Computed values

Within HSE06@PBE, the (110) facet of RbNaHI (space group P4mm) (slab thickness = 6.1 Å) is found to have a computed smallest direct gap of 4.200 eV.

The point defect Vac_S^0 in a sheet of tungsten disulfide (biaxial ε∥ = +1.2%, cell size 36 atoms, W-rich chemical potentials) was studied in DFT-PBE, where its formation energy equals 1.64 eV.

A neutral O vacancy (site 2 of 4) in Ti2GeSiO8 (space group C2) (24-atom cell, from the pure elements) was studied in rSCAN (remark: doubtful: it includes the strain energy of another functional's geometry), where its formation energy equals 5.78 eV.

Within DFT-PBEsol, the (110) surface of ZrTiO4 (space group C2/m) (3.6 Å film) is found to have an ionization energy of 7.60 eV.

Within DFT-r2SCAN, scheelite-type yttrium orthovanadate (space group I41/a) is found to have a volume of 11.8 Å³/atom. In the lab, YVO4 (I41/amd) shows a volume of 13.28 Å³/atom (diffraction).

Within rSCAN, a sheet of Mo4Se3STe4 (remark: doubtful) is found to have an electron affinity of 4.45 eV.

Within SevenNet-0 (machine-learned potential), CsKPO3F (space group Pnma) is found to have a transverse speed of sound in a polycrystal of 1.655 km/s and an elastic Debye temperature of 205.1 K.

A (11-20) film of AgAl (~9 Å thick, outermost Al replaced by Sn) was studied in PBE+D3(BJ), where its work function equals 3.98 eV.

Within DFT-PBEsol, the (11-20) facet of LiNbO3-type magnesium metasilicate (slab thickness = 7.3 Å) is found to have an ionization energy of 6.82 eV.

ilmenite-type zinc metagermanate (space group R-3) was studied in DFT-PBE, where its density equals 5.970 g/cm³, its mean distance to the nearest neighbour equals 1.926 Å, its lattice constant a equals 5.045 Å, its lattice constant c equals 14.08 Å and its mean distance from Ge to its 6 nearest neighbours equals 1.932 Å. Experimentally, it has a = 4.957, c = 13.86 Å (ilmenite type, high-pressure phase).

Within optB88-vdW, MoFeP (space group Pnma) (remark: doubtful: it includes the strain energy of another functional's geometry) is found to have a formation energy of -0.51 eV/atom.

Within PET-MAD-S 1.6 (machine-learned potential), Y2Re4SiGeC2 (space group Amm2) is found to have a bulk modulus of 188 GPa.